Simulation summary

Q: What does SevenNet-0 (machine-learned potential) give for the (001) surface of BiS2 in C2/m (4.4 Å film)?
A: The surface energy is 0.06 J/m².

Q: What does DFT-PBEsol give for O-site P (P_O) in Cr2O3 in R-3c (site fraction 1/24)?
A: The substitution energy is 6.12 eV.

Task: estimate the AM05 result for CdZnSSe in P3m1.
Answer: theoretical band gap 1.25 eV
As measured, Cd0.5Zn0.5S0.5Se0.5 (wurtzite, P63mc) has a band gap of 2.45 eV (film, 300 K, optical transmission).

Q: What does DFT (r2SCAN) give for Sr substituting for La in L12 LaSn3 in Pm-3m (1 in 8)?
A: The density of states within about 0.4 eV of the Fermi level is 0.520 states/eV per atom.

Task: estimate the DFT-PBE result for a (110)-oriented chalcopyrite MgSiN2 surface (slab thickness = 4.9 Å).
Answer: electron affinity 3.06 eV

Q: What does DFT-PBE give for a neutral P-on-As antisite defect (P_As) (site 2 of 4) in ordered AlP0.25As0.75 in Cm (simulation box of 32 atoms)?
A: The theoretical gap between filled and empty levels is 1.365 eV.

Q: What does DFT-PBEsol give for TiNbRuMo in F-43m?
A: The lattice constant a is 6.241 Å.

Task: estimate the DFT-PBE result for Bi-site Pb (Pb_Bi) in Zr2Rh2BiSb in R3m (site fraction 1/4).
Answer: lattice constant a 4.503 Å, lattice constant c 22.25 Å, mean distance from the doped site to its 4 nearest neighbours 2.806 Å and change in volume per atom 0.082 %

Task: estimate the AM05 result for ordered CsI0.75Br0.25 in Im-3m.
Answer: mean electron mass 0.29 electron masses

Q: What does DFT-PBEsol give for a (001)-oriented NaTl surface in Fd-3m (slab thickness = 11.2 Å)?
A: The work function is 3.00 eV.

Task: estimate the DFT (LDA) result for a (101)-oriented PdPb2 surface in I4/mcm (slab thickness = 9.1 Å).
Answer: work function 4.04 eV

Task: estimate the PBE+D3(BJ) result for the (100) surface of In2GaAs3 in I-4m2 (4.2 Å film) (remark: doubtful: it includes the strain energy of another functional's geometry).
Answer: surface energy 0.58 J/m²

Task: estimate the DFT (LDA) result for MnNiAl2 in P4/mmm.
Answer: volume 11.8 Å³ per atom

Task: estimate the DFT (r2SCAN) result for a neutral H interstitial in fluorite-type SrCl2 in Fm-3m (24-atom cell, Sr-rich).
Answer: defect formation energy 2.21 eV

Task: estimate the DFT (LDA) result for a (001)-oriented Fe2Ni3 surface in Immm (slab thickness = 12.6 Å) (remark: doubtful: it includes the strain energy of another functional's geometry).
Answer: surface energy 3.24 J/m²

Task: estimate the DFT-PBE result for N substituting for O (site 2 of 5) in La5YO9 in R3 (1 in 18).
Answer: lattice constant a 6.763 Å, lattice constant c 18.36 Å, mean distance from the doped site to its 4 nearest neighbours 2.420 Å and change in volume per atom 0.181 %